DFT results

compound; space group; case; functional; remark; result; observed
triclinic CuO7Rb4Si2; P-1, #2; S_O defect (site 3 of 4), 1 out of 14; r2SCAN+D4; -; "total magnetic moment per cell 2 μB; maximum atom-resolved spin moment 0.618 μB"; -
hexagonal BaBiCu; P-6m2, #187; -; r2SCAN+SOC; -; cell volume per atom 30.9 Å³/atom; BaBiCu (P63/mmc): volume 30.43 Å³/atom (diffraction)
double perovskite AlCa2O6Ta; -; (010) surface plane, 8.1 Å thick; r2SCAN+rVV10; -; conduction band minimum below the vacuum level 2.53 eV; -
cubic Fe4PdPt; F-43m, #216; Au_Fe defect, 3.12% Au-doped; PBEsol; -; "lattice constant a 6.690 Å; average distance from the dopant site to its 6 nearest neighbors 2.457 Å; relative change in volume per atom 1.578 %"; -
RbNaTa2O6; No. 123; potassium substituting for rubidium, 1-in-4 replacement; r2SCAN; -; "lattice constant a 3.989 Å; unit-cell parameter c 7.971 Å; average distance from the dopant site to its 12 nearest neighbors 2.838 Å; relative change in volume per atom -0.385 %"; -
rhombohedral Ag3As2CsRb2; R-3m, #166; -; PET-MAD-S 1.6+D3(BJ) (machine-learned potential); -; "Hill shear modulus 11.32 GPa; Hill Young's modulus E_H 29.57 GPa; C11 39.35 GPa; C12 15.33 GPa; C13 18.64 GPa; C33 45.57 GPa"; -
orthorhombic Al3HfNiPt2Zr2; Amm2, #38; -; MGGAC; -; density of electronic states g(E) within roughly 0.4 eV on either side of the Fermi level 0.355 states/eV per atom; -
tetragonal BaSb2Zn2; I4/mmm, #139; Si_Sb defect, 1 out of 10; WC; doubtful: it includes the strain energy of another functional's geometry; ΔE_sub 0.40 eV; -
rhombohedral Cu3Ni; R-3m, #166; -; PBEsol; -; B_0 184 GPa; -
monoclinic Al5As5GaSb; Pm, #6; neutral Va_As defect (site 4 of 5), 48-atom cell, μ_i = μ_i(pure element); LDA; doubtful: it includes the strain energy of another functional's geometry; E_f 4.20 eV; -
ZrTaSi; -; (001) film, about 7 Å thick (on the ordered crystal's own axes), with Ti for the outermost Zr; r2SCAN; -; computed E_gap 0.00 eV; -
rhombohedral ordered In1.5Al0.5O3; R-3, #148; Cd_Al defect (site 1 of 2), 1 out of 4; LDA+U; -; "total magnetic moment per cell 0.999 μB; maximum atom-resolved spin moment 0.106 μB"; -
La2Ir2Cu; C2/m; -; r2SCAN; -; density of electronic states g(E) within roughly 0.4 eV on either side of the Fermi level 0.568 states/eV per atom; -
In3Ga3As4Sb2; Pm; -; r2SCAN; -; "lattice constant a 7.403 Å; lattice constant b 4.267 Å; unit-cell parameter c 10.51 Å"; -
Mo3Rh5; Amm2; neutral Rh vacancy (site 2 of 3), 32-atom cell; r2SCAN; -; density of electronic states g(E) within roughly 0.4 eV on either side of the Fermi level 0.799 states/eV per atom; -
tetragonal AgCuS4SnZn; I-4, #82; -; r2SCAN; -; cell volume per atom 21.3 Å³/atom; -
rhombohedral Ni2RhSc4; R-3m, #166; neutral Va_Sc defect (11-fold site), 28-atom host supercell; r2SCAN; -; "average displacement of first-nearest-neighbor atoms away from the defect site -0.083 Å; largest displacement magnitude among host-lattice atoms 0.369 Å"; -
orthorhombic Mo5N4Ti2V; Pmm2, #25; neutral N_i defect, 24-atom cell, μ_i = μ_i(pure element); LDA; doubtful: it includes the strain energy of another functional's geometry; E_f -4.17 eV; -
La8As5S3; R-3m; neutral La interstitial, 32-atom cell, from the pure elements; PBEsol; doubtful; E_f 3.60 eV; -
monoclinic CSi10Sn; Pm, #6; -; r2SCAN; -; "lattice constant a 6.608 Å; lattice constant b 3.765 Å; unit-cell parameter c 9.284 Å"; -
rhombohedral AgMg4Pt2; R-3m, #166; Cd_Ag defect, 1 out of 4; PBEsol; -; density of electronic states g(E) within roughly 0.4 eV on either side of the Fermi level 0.344 states/eV per atom; -
orthorhombic ordered HfSn0.5Ge0.5O4; Cmm2, #35; neutral Sn_Ge defect, 48-atom cell, μ_i = μ_i(pure element); r2SCAN; -; E_f -0.34 eV; -
monoclinic Fr2Te3Zn2; C2/m, #12; -; r2SCAN; -; effective mass of electrons 0.36 mₑ; -
tetragonal MgPd5Zn2; I4/mmm, #139; (100) surface plane, 6.1 Å thick; HSE06; -; work function Φ 4.60 eV; -
triclinic AgCr2H4O10Sc; P-1, #2; neutral Va_O defect (site 3 of 5), 36-atom host supercell; N12-SX; doubtful; computed largest E_g near the Fermi energy 2.027 eV; -
orthorhombic Ir3Ni5; Cmmm, #65; neutral Va_Ir defect (next to 2 Ir and 10 Ni), 32-atom host supercell; vdW-DF-C09; -; density of electronic states g(E) within roughly 0.4 eV on either side of the Fermi level 1.618 states/eV per atom; -
Sr4IrO6; R-3c; -; r2SCAN+rVV10; -; maximum atom-resolved spin moment 0.517 μB; -
tetragonal ordered CdS0.8Te0.2; I-4m2, #119; I_Te defect, 1 out of 5; r2SCAN; -; "lattice constant a 4.266 Å; unit-cell parameter c 30.16 Å; average distance from the dopant site to its 4 nearest neighbors 3.014 Å; relative change in volume per atom 1.038 %"; -
tetragonal tricobalt boride; I-42m, #121; -; PBEsol; -; heat of formation -0.21 eV/atom; -
LaNi6Cu6; C2/m; -; LDA; -; density of electronic states g(E) within roughly 0.4 eV on either side of the Fermi level 0.832 states/eV per atom; -
orthorhombic S2Sc2Te; Immm, #71; (010) surface plane, 7.6 Å thick; r2SCAN+SOC; doubtful: it includes the strain energy of another functional's geometry; surface energy γ 0.43 J/m^2; -
monoclinic BBaCuSe3; C2/m, #12; (100) surface plane, 10.3 Å thick; PBEsol; doubtful: the cells may differ in a second way, such as a distortion that only some of them made, so their differences needn't come from the stated change; ionization energy 3.71 eV; -